Computed values

* monoclinic AlIn2YN4 [Pm]: HSE calculated band gap 1.86 eV
* monoclinic ZrSnNa2Te4 [P2/m]: WC calculated band gap 0.00 eV
* trigonal AlCuW [P3112]: mBEEF calculated band gap 0.00 eV
* monoclinic Lu2YF3Br6 [C2/m]: r2SCAN+D3(BJ)-ATM calculated band gap 4.14 eV
* tetragonal AlGa2N3 [I-4m2]: GW (G0W0 from r2SCAN) calculated band gap 4.04 eV; vs measured: AlGa2N3 (alloy, P63mc): band gap = 4.09 eV (film, photoluminescence peak)
* zinc-blende ZnSe [F-43m], at 0.5 GPa: N12-SX calculated band gap 2.52 eV; vs measured: ZnSe (F-43m): band gap = 2.7 eV (p-type)
* trigonal Li3O [P-31m], on the lattice of Ag3O: HSE calculated band gap 0.00 eV
* Li3AgCl4 [R3m]: HSE calculated band gap 4.18 eV
* WMoS3Se [Cm]: HISS calculated band gap 1.61 eV
* rhombohedral Ti3N2 [R3m]: M11-L calculated band gap 0.00 eV
* BeCd2ZnTe4 [R3m], +3% biaxial strain in the (0001) plane: GGA-PBEsol calculated band gap 0.99 eV
* tetragonal iron disilicide [P42/mnm]: PBE0 calculated band gap 1.88 eV; vs measured: FeSi2 (β, Cmce): band gap = 0.86 eV (quasidirect)
* rhombohedral TiMoZrTe6 [R3]: BEEF-vdW calculated band gap 0.00 eV
* Sc2ZnAl [P4/mmm], +3% biaxial strain in the (110) plane, other dimensions held: r²SCAN calculated band gap 0.00 eV
* tetragonal Zn2RuZr [P4/mmm], on the lattice of ZrRuAu2: HSE calculated band gap 0.00 eV
* tetragonal NiLa2As2 [I4/mmm]: r²SCAN calculated band gap 0.00 eV